Simulation summary

Q: What does r2SCAN give for PrAcN2 in Cmmm?
A: The volume is 24.1 Å³ per atom.

Q: What does r2SCANh give for Si3P4S12 in I-43d, no. 220?
A: The volume is 26.3 Å³ per atom.

Q: What does r2SCAN+rVV10 give for RbF·2H2O in I4/mcm, no. 140?
A: The volume is 10.5 Å³ per atom.

Q: What does r2SCAN+rVV10 give for TlAg4VO4 in F-43m, no. 216?
A: The volume is 16.2 Å³ per atom.

Task: estimate the r2SCAN+rVV10 result for CsSnCl3 (cesium tin trichloride) in R3m, no. 160.
Answer: volume 34.0 Å³ per atom
Experimentally, CsSnCl3 (Pm-3m) has a volume of 33.35 Å³/atom (diffraction).

Q: What does r2SCAN+rVV10 give for ordered CuI0.25Br0.75 in Amm2, no. 38?
A: The volume is 23.7 Å³ per atom.

Q: What does PBE give for K2S2O7 (potassium pyrosulfate) in C2, no. 5?
A: The volume is 17.7 Å³ per atom.
Experimentally, K2S2O7 (C2/c) has a volume of 14.95 Å³/atom (diffraction).

Q: What does r2SCAN give for Li6Ni13Si6O32 in C2/m?
A: The volume is 8.9 Å³ per atom.